cubic Laves phase NaAu2: theory against experiment

### Lattice constant a
| source | value | notes |
|---|---|---|
| PBE | 7.936 Å | calculated |
| r²SCAN | 7.851 Å | calculated |
| PBEsol | 7.797 Å | calculated |
| experiment | 7.81 Å | Cu2Mg type (C15) |
| experiment | 7.818 Å | 298 K |

### Volume
| source | value | notes |
|---|---|---|
| PBE | 20.85 Å³/atom | calculated |
| revPBE | 21.67 Å³/atom | calculated |
| LDA | 19.37 Å³/atom | calculated |
| r²SCAN | 20.13 Å³/atom | calculated |
| PBEsol | 19.78 Å³/atom | calculated |
| vdW-DF-cx | 20.37 Å³/atom | calculated |
| MACE-MPA-0 (machine-learned potential) | 21.14 Å³/atom | calculated |
| SevenNet-0 (machine-learned potential) | 21 Å³/atom | calculated |
| PET-MAD-S 1.6 (machine-learned potential) | 20.29 Å³/atom | calculated |
| r2SCAN-L | 20.69 Å³/atom | calculated |
| SevenNet-l3i5 (machine-learned potential) | 21.03 Å³/atom | calculated |
| PET-OMAD-S (machine-learned potential) | 19.74 Å³/atom | calculated |
| revPBE+D3(BJ) | 19.59 Å³/atom | calculated |
| experiment | 20.16 Å³/atom | diffraction |